SrMgSnSe4 (space group Fdd2) by HSEsol -> lattice constant a 21.649 Å, lattice constant b 21.828 Å, lattice constant c 13.335 Å; vs measured: a = 21.76, b = 21.858, c = 13.406 Å (293 K, diffraction, on the paper's own axes)
calcite-type CdCO$_{3}$ by rev-vdW-DF2 -> lattice constant a 4.978 Å, lattice constant c 16.221 Å; vs measured: a = 4.92, c = 16.296 Å (X-ray powder diffraction)
CdCr$_{2}$Se$_{4}$ spinel by RPBE -> lattice constant a 10.992 Å; vs measured: a = 10.755 Å (spinel)
AuCu3-type TmIn$_{3}$ by MS2 -> lattice constant a 4.538 Å; vs measured: a = 4.561 Å (ordered Cu3Au type)
H-form P$_{4}$O$_{10}$ by AM05 -> lattice constant a 11.696 Å, lattice constant c 14.313 Å; vs measured: a = 10.229, c = 13.526 Å (diffraction)
NaSmP$_{2}$S$_{6}$ (space group P2$_{1}$/c) by vdW-DF-cx -> lattice constant a 11.514 Å, lattice constant b 7.299 Å, lattice constant c 10.990 Å, cell angle β 111.52 degrees
wurtzite-stannite Cu2CdGeS4 (space group Pmn21) by rev-vdW-DF2 -> lattice constant a 7.722 Å, lattice constant b 6.562 Å, lattice constant c 6.320 Å; vs measured: a = 7.705 Å (powder X-ray diffraction, on the paper's own axes)
K2Mg(CO3)2 (space group R-3m) by r2SCAN+rVV10 -> lattice constant a 5.142 Å, lattice constant c 16.901 Å; vs measured: a = 5.154, c = 17.288 Å (single crystal, synchrotron single-crystal XRD)
red bronze KMo$_{3}$O$_{9}$ (space group C2/m) by rVV10 -> lattice constant a 14.305 Å, lattice constant b 7.751 Å, lattice constant c 6.449 Å, cell angle β 92.49 degrees
AlN (space group F-43m) by DFT (LDA) -> lattice constant a 4.342 Å; vs measured: a = 4.38 Å (zincblende, metastable polytype)
OsAl$_{2}$ (space group I4/mmm) by vdW-DF-cx -> lattice constant a 3.164 Å, lattice constant c 8.311 Å; vs measured: a = 3.162, c = 8.302 Å
full-Heusler Ru$_{2}$VSi by rVV10 -> lattice constant a 5.970 Å